{"compound": "In3NAs2", "space_group": "Imm2, No. 44", "method": "MACE-MPA-0 (machine-learned potential)", "atomic volume [Å^3/atom]": 24}
{"compound": "TiPdSi2 (titanium palladium silicide)", "space_group": "Pmc21, No. 26", "method": "r²SCAN", "atomic volume [Å^3/atom]": 15}
{"compound": "Hf5Zr3Si8 (hafnium zirconium silicide)", "space_group": "C2, No. 5", "method": "PET-OMat-S (machine-learned potential)", "atomic volume [Å^3/atom]": 17}
{"compound": "Ag", "space_group": "R-3m, No. 166", "method": "MACE-MPA-0 (machine-learned potential)", "atomic volume [Å^3/atom]": 18, "measured": "Ag (Fm-3m): volume 16.87 Å³/atom (diffraction)"}
{"compound": "PtSeTe", "space_group": "P3m1, No. 156", "method": "PBEsol", "atomic volume [Å^3/atom]": 22}
{"compound": "Mg2SnSiN4", "space_group": "I-4, No. 82", "method": "PBEsol", "atomic volume [Å^3/atom]": 12}
{"compound": "CeRhAs (cerium rhodium arsenide)", "space_group": "Pnma, No. 62", "method": "PET-OMat-S+D3(BJ) (machine-learned potential)", "atomic volume [Å^3/atom]": 19, "measured": "volume 19.92 Å³/atom (diffraction)"}
{"compound": "Zn4SO3", "space_group": "Pm-3m, No. 221", "method": "PET-OMAD-S (machine-learned potential)", "atomic volume [Å^3/atom]": 11}
{"compound": "WN2 (tungsten nitride)", "space_group": "P63/mmc, No. 194", "method": "SevenNet-0 (machine-learned potential)", "atomic volume [Å^3/atom]": 10, "measured": "WN2 (R-3m): volume 13.18 Å³/atom (diffraction)"}
{"compound": "Re2C (rhenium carbide)", "space_group": "P63/mmc, No. 194", "method": "PBE", "atomic volume [Å^3/atom]": 12}
{"compound": "TaFe intermetallic", "space_group": "Pm-3m, No. 221", "method": "LDA", "atomic volume [Å^3/atom]": 13}
{"compound": "Cd3Zn2Se4Te", "space_group": "Cm, No. 8", "method": "PET-MAD-S 1.6 (machine-learned potential)", "atomic volume [Å^3/atom]": 27}
{"compound": "BaSr2Sn3O9 (barium strontium tin oxide)", "space_group": "P-3m1, No. 164", "method": "PBEsol", "atomic volume [Å^3/atom]": 14}
{"compound": "Si3Ge2C3", "space_group": "Fmm2, No. 42", "method": "PET-OMat-S (machine-learned potential)", "atomic volume [Å^3/atom]": 13}
{"compound": "YSc2AlN4 (yttrium scandium aluminum nitride)", "space_group": "C2/m, No. 12", "method": "PET-OMAD-S (machine-learned potential)", "atomic volume [Å^3/atom]": 11}
{"compound": "TaW6 intermetallic", "space_group": "Fmmm, No. 69", "method": "PBE", "atomic volume [Å^3/atom]": 16}
{"compound": "HfZrGeTiO8", "space_group": "I-4, No. 82", "method": "MACE-MPA-0+D3(BJ) (machine-learned potential)", "atomic volume [Å^3/atom]": 11}
{"compound": "K2NaLiAu4S4", "space_group": "Imm2, No. 44", "method": "PBE", "atomic volume [Å^3/atom]": 27}
{"compound": "Sn4Si7Ge", "space_group": "Cm, No. 8", "method": "PBE+D3(BJ)", "atomic volume [Å^3/atom]": 25}
{"compound": "ZrTi3N4", "space_group": "C2/m", "method": "PET-OMat-S (machine-learned potential)", "atomic volume [Å^3/atom]": 10}
{"compound": "1T-TiSe2", "space_group": "P-3m1", "method": "r²SCAN+D3(BJ)", "atomic volume [Å^3/atom]": 22, "measured": "volume 21.60 Å³/atom (diffraction)"}
{"compound": "InGaAlN3 (indium gallium aluminum nitride)", "space_group": "P21, No. 4", "method": "PBEsol", "atomic volume [Å^3/atom]": 12}
{"compound": "Rb2ClF", "space_group": "P4/mmm, No. 123", "method": "LDA", "atomic volume [Å^3/atom]": 28}
{"compound": "Ga2AlP3", "space_group": "Imm2", "method": "PET-MAD-S 1.6 (machine-learned potential)", "atomic volume [Å^3/atom]": 20}